Simulation summary

Task: estimate the GGA-PBE result for cubic GaPbTi6 [Pm-3].
Answer: calculated E_gap 0.00 eV

Q: What does GGA-PBE give for LiCl [P63mc]?
A: The average electron effective mass is 0.52 m₀.

Task: estimate the GGA-PBE result for rhombohedral Fe6Ge3LiSi [R3m] (-2.4% axial strain in the [0001] direction).
Answer: density of states within about 0.4 eV of the Fermi energy 0.764 states/eV per atom, spin polarization P close to the Fermi level -52.31 %, largest atomic spin magnetic moment 1.601 Bohr magnetons, elastic strain energy 4.381 meV per atom and applied uniaxial stress (σ > 0 for tension) -5.197 GPa

Q: What does r²SCAN give for calcite-type BGaO3 (-1.2% equibiaxial strain in (0001))?
A: The calculated E_gap is 5.17 eV.

Q: What does LDA give for orthorhombic LaN4Sc3 [Cmmm] (Imma chemical order, 42% hetero-pairs)?
A: The energy difference ΔE with respect to the Cmmm ordered configuration is 0.000 meV per atom.

Q: What does PBE+D3(BJ) give for Re3SnS6Se2 [Pm]?
A: The avg. NN distance at the Re site (6 neighbors) is 2.440 angstrom.

Q: What does RPBE give for trigonal C2SiTa [P3m1] (P3m1 chemical order, 25% hetero-pairs) (remark: doubtful: it includes the strain energy of another functional's geometry)?
A: The energy difference ΔE with respect to the P63mc ordered configuration is -87.65 meV per atom.

Q: What does PBE+D3(BJ) give for trigonal Mo2Se3Te [P3m1]?
A: The mh* (harmonic average over directions) is 1.167 m₀.

Task: estimate the RPBE result for trigonal Ge6PbSi5 [P3m1] (+2% [0001] uniaxial strain, lateral dimensions fixed).
Answer: density of states within about 0.4 eV of the Fermi energy 0.134 states/eV per atom, elastic strain energy 3.053 meV per atom and applied uniaxial stress (σ > 0 for tension) 2.069 GPa

Q: What does MEAM (force field) give for rhombohedral AlMg [R-3m] (-3% axial strain in the [1-100] direction) (remark: without LO-TO splitting)?
A: The highest Γ-point phonon frequency is 293 cm^-1.

Task: estimate the MACE-MPA-0 (machine-learned potential) result for Na2MgSi2O6 [R-3].
Answer: min. optical phonon freq. at Γ (imag. as negative) 118.8 cm^-1

Q: What does GFN1-xTB (tight binding) give for rhombohedral As4BGa3 [R3m]?
A: The volume per atom is 21.2 Å^3/atom.

Q: What does LDA give for tetragonal Cd2SeTe [P-4m2]?
A: The volume per atom is 30.1 Å^3/atom.

Q: What does PBE+D3(BJ) give for trigonal HfSSe [P3m1] (+1.5% axial strain in the [1-100] direction)?
A: The volume per atom is 23.1 Å^3/atom.

Q: What does r²SCAN give for C14 Laves phase Mg2Yb?
A: The ΔHf is -0.12 eV atom⁻¹.
Measurements on Mg2Yb (P63/mmc) find a formation enthalpy of -41 kJ/mol (by high-temperature drop calorimetry).

Q: What does GGA-PBEsol give for monoclinic Cr3GeNa3O8 [P2/m]?
A: The shortest center-to-vertex distance in the Cr coordination polyhedron is 1.987 angstrom and the first-shell Cr bond distance (max.) is 2.005 angstrom.

Q: What does MS2 give for monoclinic IrPt3Si4 [Pm] (remark: doubtful: it includes the strain energy of another functional's geometry)?
A: The ΔHf is -0.59 eV atom⁻¹.

Task: estimate the r2SCAN+D3(BJ) result for LiLa4AuO8 [Cmmm].
Answer: average electron effective mass 1.32 m₀

Task: estimate the GGA-PBE result for tetragonal CoMn [P4/mmm] (remark: doubtful: it includes the strain energy of another functional's geometry).
Answer: ΔHf 0.02 eV atom⁻¹

Q: What does GGA-PBEsol give for InAlPAs [P3m1] (+0.5% biaxial strain in the (0001) plane)?
A: The min. optical phonon freq. at Γ (imag. as negative) is 58.47 cm^-1.

Q: What does MACE-MPA-0 (machine-learned potential) give for orthorhombic NiPtSi2 [Pmn21]?
A: The volume per atom is 13.8 Å^3/atom.

Q: What does GGA-PBEsol give for SrTiSn2Si2 [Amm2]?
A: The volume per atom is 22.2 Å^3/atom.

Q: What does LDA give for orthorhombic Ge3Ni4Si [Pmn21] (-1.5% axial strain in the [001] direction) (remark: doubtful)?
A: The elastic strain energy is 1.155 meV per atom.

Q: What does GGA-PBEsol give for Cr2MoCN2 [Amm2] (at 6 GPa)?
A: The total density of states (TDOS) at EF is 0.562 states/eV per atom.